Crystal; Symmetry; Case; Theory; Remark; Result; expt.
Au₃SiTe₄; I4̄2m; -; TM; -; DOS near E_F (about ±0.2 eV) 0.485 states/eV per atom; -
Sc4AuNi2Zn; R-3m; -; r2SCAN+rVV10; -; DOS near E_F (about ±0.2 eV) 0.702 states/eV per atom; -
Ca3C; Cmme; -; r2SCAN+SOC; -; DOS near E_F (about ±0.2 eV) 0.782 states/eV per atom; -
Sn₃Si₂; R3̄m; external pressure of 2 GPa; DFT-r2SCAN; -; DOS near E_F (about ±0.2 eV) 0.030 states/eV per atom; -
Mn₃Ge; P6₃/mmc; external pressure of 4 GPa; SOGGA; -; "DOS near E_F (about ±0.2 eV) 1.276 states/eV per atom; degree of spin polarisation around E_F 54.12 %; highest spin moment of any atom 1.415 μB"; Mn3Ge (P63/mmc): ordered moment 2.2 μB (for Mn, give or take 0.1, at 10 K, by polarised neutron diffraction, on a single crystal)
yttrium monocarbide (YC); Cmcm; -; optB88-vdW; -; "DOS near E_F (about ±0.2 eV) 0.487 states/eV per atom; average Fermi velocity 4.513 10⁵ m/s"; -
Hf₂CrMn; Fm3̄m; uniaxial strain ε = -2% along [111]; r2SCAN+SOC; -; "DOS near E_F (about ±0.2 eV) 0.657 states/eV per atom; highest spin moment of any atom 2.660 μB; maximum absolute local orbital moment 0.088 μB"; -
Ti₂SiGe; Pmc2₁; -; AM05; -; DOS near E_F (about ±0.2 eV) 0.288 states/eV per atom; -
CoPdNi₂Si₄; Pm; -1.5% (001) biaxial strain; DFT-PBEsol; -; "DOS near E_F (about ±0.2 eV) 0.260 states/eV per atom; energy relative to the unstrained structure 5.826 meV/atom; mean in-plane normal stress in the tension-positive convention -4.896 GPa"; -
MgZnPt6; Fm-3m; -2.4% biaxial strain in the (111) plane, other dimensions held; DFT-r2SCAN; -; "DOS near E_F (about ±0.2 eV) 0.801 states/eV per atom; energy relative to the unstrained structure 30.22 meV/atom; mean in-plane normal stress in the tension-positive convention -14.66 GPa"; -
Zr2S3Se; Fmm2; at 12 GPa; vdW-DF; -; DOS near E_F (about ±0.2 eV) 0.422 states/eV per atom; -
molybdenum mononitride (MoN); Pnma; uniaxial strain ε = -0.8% along [001]; MGGAC; -; DOS near E_F (about ±0.2 eV) 0.365 states/eV per atom; -
Ca₆Zn₂N; Fm3̄m; -; DFT-r2SCAN; doubtful; DOS near E_F (about ±0.2 eV) 0.754 states/eV per atom; -
Ba₄Al; I4/m; -; DFT-r2SCAN; -; "DOS near E_F (about ±0.2 eV) 0.872 states/eV per atom; Voigt–Reuss–Hill shear modulus 6.45 GPa; polycrystalline Young's modulus (Hill) 16.13 GPa; elastic modulus C11 14.47 GPa; elastic modulus C12 9.05 GPa; elastic modulus C13 5.98 GPa"; -
NbPt; Pmma; +3% shear strain between [001] and [100]; DFT-PBEsol; -; "DOS near E_F (about ±0.2 eV) 0.835 states/eV per atom; average Fermi velocity 4.067 10⁵ m/s; energy relative to the unstrained structure 5.276 meV/atom; shearing stress (τ) 3.522 GPa"; -
MnCu₂TeO₆; R3; -0.75% (0001) biaxial strain; MS-PBEl; -; "DOS near E_F (about ±0.2 eV) 0.523 states/eV per atom; degree of spin polarisation around E_F 61.52 %; highest spin moment of any atom 3.046 μB"; -
Fe; R-3m; -; AM05; -; "DOS near E_F (about ±0.2 eV) 1.266 states/eV per atom; average Fermi velocity 3.120 10⁵ m/s"; -
Sc₂N₃; P3̄m1; fixed U₂N₃ cell; r2SCAN+SOC; -; DOS near E_F (about ±0.2 eV) 0.951 states/eV per atom; -
Hf₄ScGaN₂; P6̄m2; uniaxial strain ε = +1% along [11̄00]; DFT-PBEsol; -; "DOS near E_F (about ±0.2 eV) 0.559 states/eV per atom; energy relative to the unstrained structure 1.132 meV/atom; uniaxial stress (tension positive) 2.361 GPa"; -
Hf₄BC₃; Pm3̄m; uniaxial strain ε = +1.6% along [111]; BLYP; -; "DOS near E_F (about ±0.2 eV) 0.279 states/eV per atom; energy relative to the unstrained structure 3.576 meV/atom; uniaxial stress (tension positive) 5.352 GPa"; -
Hf₂ScN; P6₃/mmc; -3% (101̄0) biaxial strain; DFT-r2SCAN; -; "DOS near E_F (about ±0.2 eV) 0.811 states/eV per atom; mean in-plane normal stress in the tension-positive convention -9.394 GPa"; -
Ru₂Al₃; I4/mmm; +1.5% strain along [100], no Poisson relaxation; DFT (LDA); doubtful: the average over energy may be far from the value at the Fermi level itself, and can even change the other way; DOS near E_F (about ±0.2 eV) 0.261 states/eV per atom; -
USn; Pm3̄m; -; DFT-r2SCAN; -; "DOS near E_F (about ±0.2 eV) 1.578 states/eV per atom; average Fermi velocity 2.328 10⁵ m/s; degree of spin polarisation around E_F 67.21 %; highest spin moment of any atom 2.888 μB"; -
NpAsS; P4/nmm; -; DFT-PBEsol; -; "DOS near E_F (about ±0.2 eV) 1.766 states/eV per atom; degree of spin polarisation around E_F 84.51 %; highest spin moment of any atom 3.534 μB"; -